First-principles data

ordered Mg₀.₈₇₅Zn₀.₁₂₅S (Cmmm, No. 65)
functional: r2SCAN
unit-cell edge length a: 7.337 angstrom
unit-cell edge length b: 10.37 angstrom
lattice parameter c: 7.337 angstrom

In₃AsSb₂ (P3̄m1, No. 164)
functional: PBEsol
unit-cell edge length a: 4.122 angstrom
lattice parameter c: 10.53 angstrom

Ti₃VO₈ (Pm, No. 6)
functional: PBE
unit-cell edge length a: 5.943 angstrom
unit-cell edge length b: 3.746 angstrom
lattice parameter c: 9.034 angstrom

Tl₃SbS₃ (R3m, No. 160), substitutional phosphorus on the sulfur site, 1 in every 12 substituted
functional: r2SCAN
unit-cell edge length a: 9.706 angstrom
lattice parameter c: 7.485 angstrom
average nearest-neighbor distance at the doped site: 2.501 angstrom
change in average atomic volume: -0.234 %

ordered Ba₀.₅Sr₀.₅F₂ (R3̄m, No. 166), substitutional potassium on the barium site, 1 in every 4 substituted
functional: PBE
unit-cell edge length a: 4.288 angstrom
lattice parameter c: 21.15 angstrom
average bond length at the dopant site (8 nearest neighbors): 2.778 angstrom
change in average atomic volume: 0.211 %

GaAl₅N₆ (Cm, No. 8)
functional: PBE
unit-cell edge length a: 16.33 angstrom
unit-cell edge length b: 3.143 angstrom
lattice parameter c: 5.061 angstrom
conventional unit-cell parameter β: 90.03 degrees

rock-salt HfC (Fm-3m), W substituting for Hf, 1 in 16
functional: r2SCAN
unit-cell edge length a: 4.612 angstrom
average bond length at the dopant site (6 nearest neighbors): 2.241 angstrom
change in average atomic volume: -1.432 %

In₃Al₂GaN₆ (Cm, No. 8)
functional: PBEsol
unit-cell edge length a: 5.745 angstrom
unit-cell edge length b: 9.951 angstrom
lattice parameter c: 5.804 angstrom
density: 5.854 g/cm^3
average nearest-neighbour interatomic distance: 1.958 angstrom
conventional unit-cell parameter β: 109.3 degrees

MgIn₂HfO₆ (P3̄m1, No. 164), substitutional bismuth on the magnesium site, 1 in every 4 substituted
functional: r2SCAN
unit-cell edge length a: 3.506 angstrom
lattice parameter c: 12.24 angstrom
average bond length at the dopant site (6 nearest neighbors): 2.415 angstrom
change in average atomic volume: 2.853 %

SrAl2Si2 (P-3m1)
functional: PBE
unit-cell edge length a: 4.209 angstrom
lattice parameter c: 7.446 angstrom
expt.: a = 4.183, c = 7.41 Å (single crystal, 90 K, single-crystal diffraction)

ScV4N5 (P4/mmm)
functional: PBE
unit-cell edge length a: 7.095 angstrom
lattice parameter c: 3.070 angstrom
density: 3.424 g/cm^3
average nearest-neighbour interatomic distance: 1.851 angstrom
smallest interatomic separation: 1.806 angstrom

TaMoS4 (P-6m2), Re substituting for Mo, under -1.2% of biaxial strain in the (0001) plane, 1 in 4
functional: PBE+D3(BJ)
unit-cell edge length a: 3.188 angstrom
lattice parameter c: 11.87 angstrom
average bond length at the dopant site (6 nearest neighbors): 2.395 angstrom
change in average atomic volume: -1.458 %